Computed values

With r2SCAN+D3(BJ)-ATM, we obtain for SrHgPCl (Pmm2) a V/N of 27.2 A^3/atom.
With r²SCAN, we obtain for RuIrGeSi (P4mm) a DOS within ~0.2 eV of EF of 0.417 states/eV per atom, a mean magnitude of the group velocity on the Fermi surface of 5.555 10⁵ m/s, a C11 of 423.9 GPa, a C12 of 118.5 GPa, a C13 of 182.7 GPa and a C33 of 317.6 GPa.
With GGA-PBEsol, we obtain for NiHgAl4 (R-3m) an a-axis length of 4.137 angstrom, a lattice constant c of 21.11 angstrom, a density of 5.847 g/cm3, an average nearest-neighbor distance of 2.436 angstrom, a shortest bond length from Hg to its first coordination sphere of 2.668 angstrom and a maximum distance from Hg to its first-shell neighbors of 2.844 angstrom.
With vdW-DF-C09, we obtain for Sr2ZrTiO6 (P4/mmm) a calculated lowest direct band-gap energy E_dir of 2.145 eV.
Calculations on TiNbGa2 (Pmmm) ((001) biaxial strain, ε = -1.5%) with LDA yield a DOS within ~0.2 eV of EF of 0.474 states/eV per atom, a mean magnitude of the group velocity on the Fermi surface of 4.927 10⁵ m/s, an E_strain of 6.906 meV atom⁻¹ and a direction-averaged in-plane stress σip (positive for tension) of -4.585 GPa.
Calculations on Cs2NiAuF6 (Fm-3m) with GGA-PBEsol (remark: doubtful) yield a DOS within ~0.2 eV of EF of 0.292 states/eV per atom and a spin polarisation of the electronic states near the Fermi level of 8.95 %.
With r²SCAN, we obtain for KScTi2O6 (Fm-3m) a heat of formation of -2.94 eV atom⁻¹.
With SevenNet-0 (machine-learned potential), we obtain for Ru2CoNiSi8 (R-3m) (remark: without LO-TO splitting) a highest optical phonon frequency at Γ of 318 1/cm.
Calculations on MoMnN (I-4m2) with GGA-PBEsol (remark: doubtful: it includes the strain energy of another functional's geometry) yield a heat of formation of -0.34 eV atom⁻¹.
With PW91, we obtain for α-titanium a DOS within ~0.2 eV of EF of 1.094 states/eV per atom and a mean magnitude of the group velocity on the Fermi surface of 2.709 10⁵ m/s.
With MACE-MPA-0 (machine-learned potential), we obtain for ScGaO3 (R3c) a C44 of 70.53 GPa, a polycrystalline Poisson's ratio ν (Hill average) of 0.306, a longitudinal sound velocity vl (polycrystalline) of 7.383 km/s, a S-wave velocity of the polycrystalline material of 3.904 km/s and a Debye temperature derived from elastic moduli of 585.0 K.
Calculations on LiLaTa2O7 (I-4m2) with GGA-PBEsol yield a heat of formation of -3.00 eV atom⁻¹.
Calculations on MnFe4Ni11 (Cm) with MACE-MPA-0 (machine-learned potential) yield a lowest Γ-point phonon frequency excluding acoustic modes (imaginary reported as negative) of 76.08 1/cm.
With PBE+D3(BJ), we obtain for MoReP2Cl2 (Cm) ((100) biaxial strain, ε = -1.5%) a maximum distance from Mo to its first-shell neighbors of 2.488 angstrom and an out-of-plane strain ε⊥ for the (100) orientation of 0.987 %.
With PW91, we obtain for TaWS4 (P-6m2) a DOS within ~0.2 eV of EF of 0.381 states/eV per atom.
With PBE+D3(BJ), we obtain for InGaS2 (P63mc) (lattice parameters set to InGaSe2 values) an average nearest-neighbor distance of 2.493 angstrom and a S-site bond length averaged over the 3 nearest neighbours of 2.493 angstrom.
Calculations on Si2GeO6 (C222) ((100) biaxial strain, ε = +1%) with GGA-PBEsol yield a me* of 0.54 m₀.
Calculations on AgLiTa2O6 (R3) with SevenNet-l3i5 (machine-learned potential) yield a V/N of 11.9 A^3/atom.
With PET-OMAD-S (machine-learned potential), we obtain for Li2AuAgCd4 (R3m) a C44 of 17.35 GPa, a polycrystalline Poisson's ratio ν (Hill average) of 0.382, a longitudinal sound velocity vl (polycrystalline) of 3.059 km/s, a S-wave velocity of the polycrystalline material of 1.338 km/s and a Debye temperature derived from elastic moduli of 172.8 K.
With GGA-PBEsol, we obtain for Al2NP (R3m) ([1-100] axis strained uniaxially by +0.5%) (remark: without LO-TO splitting) a highest optical phonon frequency at Γ of 640 1/cm.
Calculations on TaNbSe5 (Cmcm) (under 2 GPa) with r²SCAN yield a V/N of 37.7 A^3/atom.
Calculations on HfNiSi2 (Pmm2) with GGA-PBEsol yield an a-axis length of 3.724 angstrom, a lattice constant b of 12.76 angstrom, a lattice constant c of 4.875 angstrom, a density of 8.412 g/cm3, an average nearest-neighbor distance of 2.432 angstrom and a shortest bond length from Si to its first coordination sphere of 2.327 angstrom.
Calculations on ZnO (zinc(II) oxide) (R-3m) (lattice parameters set to NiO values) with LDA yield a highest Γ-point phonon frequency of the simulation cell of 610.4 1/cm.
Calculations on cubic perovskite lead metastannate (under 3 GPa) with GGA-PBEsol yield a V/N of 13.3 A^3/atom. When PbSnO3 (Fd-3m) at ambient pressure is measured, the volume is 15.39 Å³/atom (diffraction).
Calculations on Fe2S3O12 (R-3) (+2% biaxial strain in the (0001) plane) with GGA-PBEsol yield an a-axis length of 8.447 angstrom, a lattice constant c of 21.97 angstrom, a density of 2.935 g/cm3, an average nearest-neighbor distance of 1.539 angstrom, a shortest bond length from O to its first coordination sphere of 1.476 angstrom and a maximum distance from O to its first-shell neighbors of 1.482 angstrom. When unstrained Fe2S3O12 (R-3) is measured, the density is 3.097 g/cm³. When unstrained Fe2S3O12 (R-3) is measured, a = 8.229, c = 22.177 Å (diffraction).
With GGA-PBE, we obtain for CsAlSeTe (Fmmm) ([010] axis strained uniaxially by +3%) a V/N of 36.3 A^3/atom.
Calculations on Mg3CdHg4O8 (Pm) with GGA-PBEsol yield a Hg-site bond length averaged over the 4 nearest neighbours of 2.247 angstrom.
With GGA-PBEsol, we obtain for GaAlBi2 (P3m1) ([0001] axis strained uniaxially by -4.5%) an a-axis length of 4.519 angstrom, a lattice constant c of 7.031 angstrom, a density of 6.875 g/cm3, an average nearest-neighbor distance of 2.705 angstrom, a shortest bond length from Ga to its first coordination sphere of 2.698 angstrom and a maximum distance from Ga to its first-shell neighbors of 2.734 angstrom.
With r²SCAN, we obtain for Ti2InC MAX phase ([11-20] axis strained uniaxially by +2.25%) a DOS within ~0.2 eV of EF of 0.290 states/eV per atom.
Calculations on β-cristobalite silicon dioxide (Fd-3m) (biaxially strained by +1% in the (111) plane, cell otherwise fixed) with GGA-PBEsol (remark: without LO-TO splitting) yield a highest optical phonon frequency at Γ of 1152 1/cm. Experiment gives unstrained SiO2 (P42/mnm) a highest zone-centre phonon of 966.2 cm⁻¹ (Raman).
Calculations on NaCrO2 (C2/m) with SevenNet-0 (machine-learned potential) yield a highest Γ-point phonon frequency of the simulation cell of 486.1 1/cm.
Calculations on Al4HfZrC5 (R3m) (-1% biaxial strain in the (0001) plane) with PET-MAD-S 1.6 (machine-learned potential) yield an E_strain of 3.432 meV atom⁻¹ and a direction-averaged in-plane stress σip (positive for tension) of -4.743 GPa.